With HISS+SOC, we obtain for SnCdS2 (P4/mmm, No. 123) a theoretical band gap E_g of 0.00 eV.
With DFT (LDA), we obtain for Cd3ZnS3Se (P3m1) a theoretical band gap E_g of 0.61 eV.
With hybrid DFT (HSE06), we obtain for CsCl-type ruthenium aluminide (-0.75% equibiaxial strain in (110)) a theoretical band gap E_g of 0.00 eV. In the lab, unstrained RuAl (Pm-3m) shows a band gap of 0 eV (metallic, no gap).
Calculations on CuRuMo2 (Fm-3m, No. 225) with DFT (PBEsol) yield a theoretical band gap E_g of 0.00 eV.
Calculations on BaHfAs2O8 (C2/m) with hybrid DFT (HSE06) yield a theoretical band gap E_g of 6.10 eV.
Calculations on lead hafnate (C2/m, No. 12) with SOGGA11-X yield a theoretical band gap E_g of 4.92 eV. Measurements on PbHfO3 (perovskite, Pbam) find a band gap of 3.4 eV (optical measurement).
Calculations on hafnium oxide (P4_2/nmc, No. 137) (uniaxial strain ε = +2% along [110]) with DD-r²SCANH+SOC yield a theoretical band gap E_g of 7.04 eV. In the lab, unstrained HfO2 (monoclinic, P21/c) shows a band gap of 5.7 eV.
With rev-vdW-DF2, we obtain for 2H-tin disulfide (uniaxial strain ε = -1% along [1-100]) a theoretical band gap E_g of 1.10 eV. Experiment gives unstrained SnS2 (hexagonal, P-3m1) a band gap of 2.3 eV.
With hybrid DFT (HSE06), we obtain for Rh5Ti (Cmmm, No. 65) (uniaxial strain ε = +1% along [001]) a theoretical band gap E_g of 0.00 eV.
With hybrid DFT (HSE06), we obtain for K2Rb3CsAs2 (P3m1, No. 156) (uniaxial strain ε = -2% along [0001]) a theoretical band gap E_g of 0.56 eV.
Calculations on AlGa2InP4 (P-4m2, No. 115) ((001) in-plane biaxial strain of +1%, no out-of-plane cell relaxation) with optB86b-vdW yield a theoretical band gap E_g of 1.22 eV.
With TASK, we obtain for NaF3 (R-3m, No. 166) a theoretical band gap E_g of 3.11 eV.